CdHgS2 [P-4m2], -2% uniaxial strain along [110]
functional: Stillinger-Weber (force field)
average volume per atom: 24.8 Å^3/atom

ordered HgS₀.₈Se₀.₂ [Cm]
functional: WC
average volume per atom: 26.4 Å^3/atom

NiCo₂RuSi₈ [R3m]
functional: MACE-MPA-0 (machine-learned potential)
average volume per atom: 13.6 Å^3/atom

SnZrPb₂O₆ [P4/mmm]
functional: GGA-PBE
average volume per atom: 14.4 Å^3/atom

CoIrMn₂ [C2/m], at 5 GPa
functional: PET-OMat-S (machine-learned potential)
remark: not the ground state
average volume per atom: 11.4 Å^3/atom

RhRu₅ [P-3m1], +1.2% biaxial strain in the (0001) plane
functional: GGA-PBE
average volume per atom: 14.0 Å^3/atom

MgLi₂GeO₄ [C2/m]
functional: SevenNet-l3i5 (machine-learned potential)
average volume per atom: 9.2 Å^3/atom

Nb₂Zr₂HfN₅ [R3m]
functional: r²SCAN
average volume per atom: 11.4 Å^3/atom

Ru [Fm-3m]
functional: GGA-PBE
average volume per atom: 13.9 Å^3/atom
experiment: Ru (P63/mmc): volume 13.55 Å³/atom (diffraction)

InPd₂Sb [P4/mmm]
functional: GGA-PBEsol
average volume per atom: 18.0 Å^3/atom

ScIn3N4 [P3m1]
functional: GGA-PBEsol
average volume per atom: 15.1 Å^3/atom

NiIrSi [F-43m]
functional: LDA
average volume per atom: 13.5 Å^3/atom

GaIn₂As₃ [Imm2]
functional: LDA
average volume per atom: 25.6 Å^3/atom

ordered InGa₀.₅Al₀.₅S₃ [R3]
functional: MACE-MPA-0 (machine-learned potential)
average volume per atom: 20.4 Å^3/atom

TiSi₃O₈ [P-6m2], P-6m2 order with 50% unlike pairs
functional: rigid-ion Morse (force field)
average volume per atom: 18.5 Å^3/atom

Na2PtSi2 [P-3m1]
functional: GGA-PBE
average volume per atom: 29.6 Å^3/atom

α-quartz SiO2 [P3221]
functional: LDA
average volume per atom: 12.3 Å^3/atom
experiment: volume 12.54 Å³/atom (diffraction)

ordered Zr₀.₇₅Hf₀.₂₅O₂ [Amm2], +0.75% biaxial strain in the (001) plane
functional: MACE-MPA-0+D3(BJ) (machine-learned potential)
average volume per atom: 11.6 Å^3/atom

CuAu-ordered Al₀.₅In₀.₅As [P-4m2]
functional: GGA-PBEsol
average volume per atom: 25.4 Å^3/atom

SnSi₂O₆ [C2]
functional: rigid-ion Morse (force field)
average volume per atom: 14.8 Å^3/atom

PdCo₂Cu [P4mm]
functional: SevenNet-0 (machine-learned potential)
average volume per atom: 12.3 Å^3/atom

AlBNSb [P-6m2]
functional: LDA
average volume per atom: 19.0 Å^3/atom

CuSbTe2 [R3m]
functional: optB88-vdW
average volume per atom: 33.2 Å^3/atom

Zr₇P₄O₈ [P-1]
functional: GGA-PBEsol
average volume per atom: 15.8 Å^3/atom

Si-II, +2.4% uniaxial strain along [110]
functional: RPBE
average volume per atom: 15.7 Å^3/atom
experiment: unstrained Si (Fd-3m): volume 20.02 Å³/atom (300 K, diffraction)

cubic diamond (C), at 8 GPa
functional: PET-MAD-S 1.6 (machine-learned potential)
average volume per atom: 5.5 Å^3/atom
experiment: C (Fd-3m) at ambient pressure: volume 5.67 Å³/atom (313 K, diffraction)

IrPd₂PtSi₄ [Pm]
functional: GGA-PBE
average volume per atom: 15.0 Å^3/atom

LiAuO [Fddd]
functional: MACE-MPA-0 (machine-learned potential)
average volume per atom: 13.2 Å^3/atom

Ti₂TaHfO₈ [Pmmm], +0.5% biaxial strain in the (001) plane
functional: GGA-PBEsol
average volume per atom: 11.4 Å^3/atom

TiSnBa₂O₆ [P4/mmm], started as Pmmm
functional: SevenNet-l3i5+D3(BJ) (machine-learned potential)
average volume per atom: 13.6 Å^3/atom

ordered PbS₀.₅Se₀.₅ [Pmmm]
functional: GGA-PBE
average volume per atom: 28.5 Å^3/atom

corundum-type In2O3 [R-3c]
functional: PET-OMAD-S (machine-learned potential)
average volume per atom: 12.8 Å^3/atom
experiment: volume 12.61 Å³/atom (diffraction)